First-principles data

TiGe (P4/nmm) | DFT (PBEsol) | formation energy: -0.5 eV per atom
Fe4CoPt2Ni (Cm), -2.25% biaxial strain in the (001) plane | r2SCAN meta-GGA | net magnetic moment: 1.8 μB per atom
Nb4SiCN2 (C2/m), +3% biaxial strain in the (001) plane | DFT-LDA | volume: 14 Å³ per atom
rhombohedral indium(II) selenide | PET-OMat-S+D3(BJ) (machine-learned potential) | shear modulus (Hill average): 14.82 GPa | Young's modulus (Hill average): 37.80 GPa | elastic constant C11: 63.80 GPa | elastic constant C12: 22.12 GPa | elastic constant C13: 13.81 GPa | elastic constant C33: 37.18 GPa [expt.: C33 = 36 GPa]